First-principles data

- Sr2Pd2Mn2Si3Ge in C2: PET-OMat-S (machine-learned potential) volume 18.1 Å³/atom
- Fr₂MoOI₅ in I4mm, -4.5% [110] uniaxial strain: r2SCANh (remark: not the ground state) volume 43.6 Å³/atom
- ordered Ga₂Te₁.₅Se₁.₅ in P1: HSE06 volume 29.1 Å³/atom
- Al6P5As in C222, +0.8% uniaxial strain along [010]: BEEF-vdW volume 21.3 Å³/atom
- Ag₂GeTe₃ in Cmc2₁: PET-OMat-S (machine-learned potential) volume 32.3 Å³/atom
- Ge4SnSSe4 in R3m, +0.75% uniaxial strain along [1-100]: PBEsol volume 22.3 Å³/atom
- YMn2Cu in R3m: BEEF-vdW volume 16.8 Å³/atom
- cubic BaZrO₃: PBEsol volume 14.6 Å³/atom; vs expt.: volume = 14.73 Å³/atom (diffraction)
- MgAu₂ZnGa in P3m1: r²SCAN volume 18.2 Å³/atom
- InGa₂BN₄ in R3m: SevenNet-l3i5 (machine-learned potential) volume 11.3 Å³/atom
- SnPbAuCl₇ in P1: r²SCAN volume 28.5 Å³/atom
- RuPtO₄ in Cmmm: r2SCAN-L volume 10.9 Å³/atom
- Pb₆Se₃TeS₂ in C2/m: HSE06 volume 29.3 Å³/atom
- FeGe₂ in I4/mcm: HSE06 (remark: doubtful) volume 15.0 Å³/atom
- CaMg2Au3 in P4/mmm: PBEsol volume 19.1 Å³/atom
- tetragonal perovskite SnTiO₃: PBEsol volume 12.9 Å³/atom
- LaAgCdAs₂ in P3m1: optB88-vdW volume 25.2 Å³/atom
- SiSn in Iba2: PET-MAD-S 1.6 (machine-learned potential) volume 24.7 Å³/atom
- RbCaIrH₆ in F-43m: r2SCAN+SOC volume 12.9 Å³/atom
- LiRuF₆ in R-3: r²SCAN (remark: doubtful) volume 12.3 Å³/atom
- NiCu₃Ga₂ in P-3m1: r²SCAN volume 12.6 Å³/atom
- ZnHgSe2 in Cmmm: LDA volume 26.2 Å³/atom
- chalcopyrite AgTlSe2 in I-42d: PBEsol volume 28.4 Å³/atom; vs expt.: AgTlSe2 (P-31m): volume = 28.01 Å³/atom (diffraction)
- IrSF in R3m: HSE06+D3 volume 16.0 Å³/atom
- ordered Ga₀.₇₅Al₀.₂₅Sb in Pm: optB88-vdW volume 30.4 Å³/atom
- Bi-IV in Cmce: GAM volume 33.6 Å³/atom; vs expt.: Bi (R-3m): volume = 35.39 Å³/atom (diffraction)
- Li4TiSnN4 in C2/m: r²SCAN volume 9.4 Å³/atom
- Ta₃B₂ in P4/mbm: AM05 volume 12.4 Å³/atom
- Zr4InGeN2 in P-6m2: WC volume 16.4 Å³/atom
- BeCd₂ZnTe₄ in R3m, +2% isotropic strain within the (0001) plane: PET-OMAD-S (machine-learned potential) volume 30.3 Å³/atom
- BaMgBiF in P4/nmm: PBEsol volume 26.0 Å³/atom
- PbPO2Br in I4mm: PBEsol volume 17.0 Å³/atom